Simulation summary

Task: estimate the DFT-r2SCAN result for a neutral Se vacancy in Cd2SSe (P-4m2) (32-atom cell).
Answer: computed width of the largest electronic gap close to EF 1.797 eV and computed energy gap between occupied and unoccupied states 1.797 eV

Task: estimate the r2SCAN+rVV10 result for substitutional Y on the Zr site in zirconium diselenide (ZrSe2) (Pca21, no. 29) (1 of 8 replaced).
Answer: computed width of the largest electronic gap close to EF 0.872 eV and computed energy gap between occupied and unoccupied states 0.000 eV
As measured, undoped ZrSe2 (P-3m1) has an optical gap of 1.2 eV (nominal composition, actually Se-deficient, optical measurements).

Task: estimate the DFT-PBEsol result for MgCd2ZnS4 (Pm).
Answer: computed width of the largest electronic gap close to EF 1.646 eV and computed energy gap between occupied and unoccupied states 1.646 eV

Q: What does PBE0@PBE give for a neutral Si vacancy in alpha-cristobalite SiO2 (P41212) (24-atom cell)?
A: The computed width of the largest electronic gap close to EF is 3.792 eV, the computed energy gap between occupied and unoccupied states is 2.506 eV, the total magnetic moment per cell is 4 μ_B and the maximum local spin moment is 0.561 μ_B.
When undoped SiO2 (amorphous, fused silica) is measured, the band gap is 9.0 eV (298 K).

Task: estimate the DFT-r2SCAN result for RbVCl3 (P63/mmc, no. 194).
Answer: computed width of the largest electronic gap close to EF 1.561 eV and computed energy gap between occupied and unoccupied states 1.561 eV

Task: estimate the DFT-PBEsol result for α-zinc thioaluminate.
Answer: computed width of the largest electronic gap close to EF 2.374 eV and computed energy gap between occupied and unoccupied states 2.374 eV
As measured, it has a band gap of 3.42 eV (spinel).

Task: estimate the DFT-r2SCAN result for orthorhombic ZnSb (Pbca).
Answer: computed width of the largest electronic gap close to EF 0.354 eV and computed energy gap between occupied and unoccupied states 0.354 eV
Measurements on it find a band gap of 0.53 eV (orthorhombic Pbca).

Q: What does PBE+D3(BJ) give for a neutral missing Se atom (site 6 of 6) in InSb3Se6 (Cm, no. 8) (30-atom simulation cell)?
A: The computed width of the largest electronic gap close to EF is 0.336 eV and the computed energy gap between occupied and unoccupied states is 0.336 eV.

Task: estimate the HSE06@PBE result for a neutral He interstitial in Na2CdSiO4 (C2221) (32-atom cell).
Answer: computed width of the largest electronic gap close to EF 4.166 eV and computed energy gap between occupied and unoccupied states 4.166 eV

Task: estimate the DFT-r2SCAN result for neutral H in an interstitial position in orthorhombic lanthanum tantalate (24-atom simulation cell).
Answer: computed width of the largest electronic gap close to EF 3.911 eV and computed energy gap between occupied and unoccupied states 0.000 eV

Q: What does DFT-PBE give for InGa2Al3N6 (Cm, no. 8)?
A: The computed width of the largest electronic gap close to EF is 1.993 eV and the computed energy gap between occupied and unoccupied states is 1.993 eV.

Q: What does DFT-PBE give for a neutral O interstitial in HfTiSi2O8 (Cmmm) (24-atom cell)?
A: The computed width of the largest electronic gap close to EF is 1.871 eV and the computed energy gap between occupied and unoccupied states is 1.871 eV.

Q: What does PBE0@PBE give for a neutral Hg antisite on the Mg site in MgHgF4 (Cmmm, no. 65) (in-plane biaxial strain of -0.8%, (100)-oriented ({110} in the tetragonal setting), supercell size 24 atoms)?
A: The computed width of the largest electronic gap close to EF is 4.352 eV and the computed energy gap between occupied and unoccupied states is 4.352 eV.

Task: estimate the DFT-PBE result for Sc2AlN3 (Immm, no. 71).
Answer: computed width of the largest electronic gap close to EF 0.501 eV and computed energy gap between occupied and unoccupied states 0.501 eV

Q: What does DFT (LDA) give for TiSiN2O (Cc, no. 9)?
A: The computed width of the largest electronic gap close to EF is 2.383 eV and the computed energy gap between occupied and unoccupied states is 2.383 eV.

Task: estimate the r2SCAN+D3(BJ) result for substitutional As on the Se site (site 2 of 2) in 3R-molybdenum diselenide (1 of 24 replaced).
Answer: computed width of the largest electronic gap close to EF 0.840 eV and computed energy gap between occupied and unoccupied states 0.000 eV
When MoSe2 (R3m) is measured, the optical gap is 1.54 eV (nanostructure, 1 layer, photoluminescence).

Task: estimate the HSE06@PBE result for a neutral missing O atom in LiAuO (Cmme, no. 67) (24-atom simulation cell).
Answer: computed width of the largest electronic gap close to EF 2.015 eV and computed energy gap between occupied and unoccupied states 2.015 eV

Q: What does PBE+D3(BJ) give for a neutral In antisite on the Ga site in In2GaAlN4 (I-4, no. 82) (32-atom simulation cell)?
A: The computed width of the largest electronic gap close to EF is 0.932 eV and the computed energy gap between occupied and unoccupied states is 0.932 eV.

Task: estimate the mBJ result for SiGe (Amm2, no. 38) ((100) biaxial strain ε = -1.2% (a {110} plane of the underlying cubic structure)).
Answer: computed width of the largest electronic gap close to EF 1.029 eV and computed energy gap between occupied and unoccupied states 1.029 eV
Experiment gives Si0.5Ge0.5 (alloy, amorphous) an optical gap of 1.45 eV (film, hydrogenated a-Si,Ge:H, about 50 at.% Ge, glow discharge, Tauc plot).

Q: What does DFT-PBE give for a neutral O vacancy (6-fold site) in BaSrTi2O6 (I4mm) (40-atom cell)?
A: The computed width of the largest electronic gap close to EF is 2.043 eV and the computed energy gap between occupied and unoccupied states is 0.000 eV.
Experiment gives Ba0.5Sr0.5TiO3 (alloy, Pm-3m) an optical gap of 3.2 eV (film, spin-coated at 8000 rpm on Si, annealed at 850 C, Tauc plot from reflectance).

Q: What does DFT-PBEsol give for InGa2PAs2 (Cm, no. 8)?
A: The computed width of the largest electronic gap close to EF is 0.450 eV and the computed energy gap between occupied and unoccupied states is 0.450 eV.

Task: estimate the DFT-PBE result for HfTi3O8 (P-4m2).
Answer: computed width of the largest electronic gap close to EF 2.070 eV and computed energy gap between occupied and unoccupied states 2.070 eV

Task: estimate the RPBE result for a neutral Al vacancy in InAl2P3 (Imm2) (30-atom cell).
Answer: computed width of the largest electronic gap close to EF 1.521 eV and computed energy gap between occupied and unoccupied states 0.000 eV

Q: What does DFT-PBE give for Sr2HfZrO6 (Pmna, no. 53)?
A: The computed width of the largest electronic gap close to EF is 3.737 eV and the computed energy gap between occupied and unoccupied states is 3.737 eV.